Calculated properties

Within LDA, KScTe₂ in R-3m, rhombohedral is found to have a lowest Γ-point phonon frequency excluding acoustic modes (imaginary reported as negative) of 96.26 cm^-1.
Within r2SCAN, Sr2AuZn in P21/m is found to have a ρ of 5.982 g cm⁻³, a mean nearest-neighbor separation of 2.988 Å, an a of 6.295 Å, a unit-cell edge length b of 4.522 Å, a c lattice constant of 9.016 Å and a conventional unit-cell parameter β of 108.8 degrees.
Within HSE06, WRu₂Pt in Amm2, orthorhombic (biaxial ε_∥ = -3%, (001) plane) is found to have a theoretical band gap E_g of 0.00 eV.
Within r2SCAN, PtTi₄Al₅ in P4/m, tetragonal (at the lattice parameters of PtNi₄Al₅) is found to have a N(E) within ~0.2 eV of E_F of 0.465 states/eV per atom.
Mg₃Ga₂O₆ in R3m, rhombohedral was studied in LAK, where its theoretical smallest valence-to-conduction band gap at the same k-point equals 3.598 eV.
EuCuSF in P4/nmm (-1% uniaxial strain along [001]) was studied in PBEsol, where its maximum local spin moment equals 6.614 Bohr magnetons, its strain energy equals 0.432 meV/atom and its stress along the uniaxial loading direction (positive for tension) equals -0.764 GPa.
VGe₂ in P6₂22, hexagonal was studied in PET-OMAD-S (machine-learned potential), where its bulk modulus K equals 143 GPa.
ScAgNiGa in F-43m, cubic was studied in HSE06 (remark: doubtful: it includes the strain energy of another functional's geometry), where its formation energy from the elements equals -0.38 eV per atom.
CsHgBr₃ in Pm-3m, cubic was studied in PET-OMAD-S (machine-learned potential), where its formation energy from the elements equals -1.13 eV per atom.
Within WC, CoNi₂Pd in P4/mmm, tetragonal (biaxial ε_∥ = +1%, (001) plane) is found to have a net magnetic moment μ of 0.85 μ_B/atom.
AsS in F-43m, cubic was studied in r2SCAN+D3(BJ), where its cell volume per atom equals 25.4 Å^3/atom. When AsS (P21/c) is measured, the volume is 25.00 Å³/atom (293 K, diffraction).
Ti₅Au₇ in C2/m, monoclinic was studied in PBEsol, where its N(E) within ~0.4 eV of E_F equals 0.939 states/eV per atom, its spin polarization near E_F equals 0.33 % and its maximum local spin moment equals 0.393 Bohr magnetons.